Calculated properties

r2SCAN meta-GGA predicts that Pt3B (P6322) has a Pt 5d contribution to N(EF) in states per eV per Pt atom of 0.30 and a B 2p contribution to N(EF) in states per eV per B atom of 0.14.
r2SCAN+rVV10 predicts that AgSb₄Te₇ (P-3m1) has a D(EF) with spin-orbit interaction of 0.37 per eV per atom.
r2SCAN+rVV10 predicts that RuBrCl3 (C2/m) has an energy above the ground-state hull of 1 meV atom⁻¹, an E_coh of 3.11 eV atom⁻¹ and a mass per unit volume of 3.95 g/cc.
r2SCAN meta-GGA gives MoSi₂ (Pnma) (remark: metallic, and in good metals electrons carry most of the heat) a B/G ratio of 1.28, a vl of 8.35 km/s, a transverse speed of sound of 5.16 km/s, a mean sound velocity vm of 5.69 km/s, a Debye temperature of 702 K and a lower limit of lattice thermal conductivity of 1.8 W/m·K. In the lab, MoSi2 (I4/mmm) shows a Debye temperature of 759 K (single crystal, from elastic constants, from pulse-echo elastic constants at room temperature).
r2SCAN meta-GGA predicts that Ba2Ni3Ga5 (Ibam) has a gallium 4p occupation number per atom of 2.4 and a normalized first moment of the occupied Ga 4p projected density of states about EF of -2.70 eV.
r2SCAN meta-GGA gives La5AlSn2 (I4/mcm) a nearest-neighbour Sn–Sn distance of 3.08 Å, a nearest-neighbour bond length d(La–Sn) of 3.26 Å and a nearest-neighbour bond length d(La–Al) of 3.45 Å.
r2SCAN+rVV10 predicts that C₁₃H₈BrNOS (P2₁) has a heat of formation of 0.02 eV atom⁻¹.
r2SCAN+rVV10 gives Yb₂(C₃H₂O₆)₃·6H₂O (R32) a mean Bader effective charge QB of Yb of 2.31 e, a mean Bader effective charge QB of H of 0.65 e, a mean Bader effective charge QB of C of 1.55 e and a mean Bader effective charge QB of O of -1.26 e.
r2SCAN+U+rVV10 predicts that CrCu₂Cl₆ (P-1) has a net magnetic moment μ of 0.22 μB per atom.
r2SCAN meta-GGA predicts that Rb₄V₆O₂₄Te₃ (R-3c) has a rubidium 4p occupation number per atom of 6.0, an occupied Rb 4p band center relative to the valence band maximum of -8.17 eV, a vanadium 3d occupation number per atom of 3.0, an occupied V 3d band center relative to the valence band maximum of -2.90 eV, a tellurium 5s occupation number per atom of 1.2 and an occupied Te 5s band center relative to the valence band maximum of -8.33 eV.
r2SCAN meta-GGA gives Ru₅MnTi₆ (Immm) a mean Bader atomic volume of titanium of 9.2 Å³, a mean Bader atomic volume of manganese of 15.3 Å³ and a mean Bader atomic volume of ruthenium of 19.9 Å³.
r2SCAN meta-GGA gives MnTi₆Ge₂ (P-62m) a dip position in the reflection spectrum of 450 nm and a reflectance R(λ_dip) of 47 %.